DFT results

Task: estimate the PBE+D3 result for PbSiP2 (space group P3m1) (+1.6% biaxial strain in the (0001) plane).
Answer: mean atomic volume 26.9 Å3/atom

Q: What does PW91 give for BaLaGaO4 (space group I4mm)?
A: The calculated E_gap is 3.11 eV.

Q: What does HSE06@PBE give for KLaZr2O6 (space group P4/mmm)?
A: The calculated E_gap is 4.85 eV.

Q: What does rev-vdW-DF2 give for InB3N4 (space group Pmm2)?
A: The mean atomic volume is 11.4 Å3/atom.

Q: What does vdW-DF-cx give for CoPd2Ni3 (space group Amm2)?
A: The density of states within about 0.2 eV of the Fermi energy is 1.400 states/eV per atom, the spin polarisation of the electronic states near the Fermi level is -76.59 % and the largest single-site spin moment (m_max) is 1.860 μ_B.

Q: What does PET-OMat-S (machine-learned potential) give for InSc2N3 (space group P-3m1)?
A: The formation energy is -1.20 eV per atom.

Task: estimate the GFN1-xTB (tight binding) result for alpha-trisilicon tetranitride (+1% biaxial strain in the (0001) plane).
Answer: calculated E_g (direct) 4.654 eV
In the lab, unstrained Si3N4 (P31c) shows an optical gap of 5.6 eV (powder, diffuse reflectance edge).

Q: What does DFT-PBE give for delta-Ni5Ga3?
A: The formation energy is -0.37 eV per atom.

Q: What does DFT-PBEsol give for Ni3GeSi2 (space group P21/m) (-1% biaxial strain in the (001) plane)?
A: The density of states within about 0.4 eV of the Fermi energy is 0.302 states/eV per atom, the strain-induced change in total energy is 2.077 meV/atom and the half-trace of the in-plane stress tensor (compression negative) is -2.737 GPa.

Q: What does HSE06@PBE give for ZnCd3S3Se (space group P1) (P1 order with 42% unlike pairs)?
A: The calculated E_gap is 2.09 eV.

Task: estimate the DFT-r2SCAN result for SrRuO3 (space group I4/mcm).
Answer: unit cell dimension a 5.525 Å, unit-cell parameter c 7.986 Å, mass per unit volume 6.449 g cm⁻³, ⟨d_NN⟩ 2.102 Å, minimum first-shell distance around Sr 2.564 Å and distance from Sr to its farthest first-shell neighbor 3.044 Å
In the lab, SrRuO3 (orthorhombic, Pnma) shows a density of 6.484 g/cm³.

Task: estimate the DFT-PBEsol result for Ga4PAs3 (space group P3m1).
Answer: unit cell dimension a 3.951 Å, unit-cell parameter c 13.03 Å, mass per unit volume 5.040 g cm⁻³ and ⟨d_NN⟩ 2.413 Å

Task: estimate the SevenNet-l3i5 (machine-learned potential) result for CoAl3 (space group Pm-3m) (+2.4% uniaxial strain along [111]).
Answer: lowest zone-centre optic mode frequency (negative when imaginary) 111.7 cm-1

Q: What does DFT-PBEsol give for MgPb (space group Pmma) (+2% uniaxial strain along [010], other dimensions held)?
A: The density of states within about 0.2 eV of the Fermi energy is 0.423 states/eV per atom and the ⟨v_F⟩ is 11.54 10⁵ m/s.

Q: What does PET-OMat-S (machine-learned potential) give for Zn4SSe2Te (space group Pm)?
A: The mean atomic volume is 24.2 Å3/atom.

Task: estimate the PET-MAD-S 1.6 (machine-learned potential) result for Sr2HfTiO6 (space group P4/mmm) (-1.6% biaxial strain in the (001) plane).
Answer: strain-induced change in total energy 8.708 meV/atom and half-trace of the in-plane stress tensor (compression negative) -6.911 GPa

Task: estimate the DFT-r2SCAN result for RbNaSe (space group F-43m).
Answer: effective mass of electrons 0.30 m_0

Task: estimate the DFT (LDA) result for an isolated sheet of Sn2ZrTe4Se2 (remark: doubtful).
Answer: E_vac − E_F 5.57 eV

Task: estimate the SevenNet-0 (machine-learned potential) result for Ti5SnAs6 (space group C2/m).
Answer: lowest zone-centre optic mode frequency (negative when imaginary) 21.71 cm-1

Task: estimate the DFT-PBE result for an isolated sheet of TeMoO6.
Answer: ⟨d_NN⟩ 1.832 Å, distance between the outermost atomic planes 6.563 Å, unit cell dimension a 3.750 Å, unit-cell edge length b 3.840 Å and Te-site bond length averaged over the 5 nearest neighbours 1.952 Å

Q: What does DFT-HSE06 give for Tl2ZnHfS4 (space group C2/m)?
A: The calculated E_gap is 1.69 eV.

Q: What does PET-MAD-S 1.6 (machine-learned potential) give for body-centered cubic vanadium metal (at 6 GPa)?
A: The mean atomic volume is 12.8 Å3/atom.
In the lab, V (Im-3m) at ambient pressure shows a volume of 13.94 Å³/atom (diffraction).

Q: What does DFT (LDA) give for magnesium metasilicate perovskite (+1.5% uniaxial strain along [100])?
A: The calculated E_g (direct) is 5.776 eV.
In the lab, unstrained MgSiO3 (enstatite, Pbca) shows a band gap of 8.8 eV (300 K, normal-incidence specular reflectance).

Q: What does SevenNet-0 (machine-learned potential) give for KNaTa2O6 (space group P4/mmm) (-1.2% biaxial strain in the (110) plane)?
A: The mean atomic volume is 12.7 Å3/atom.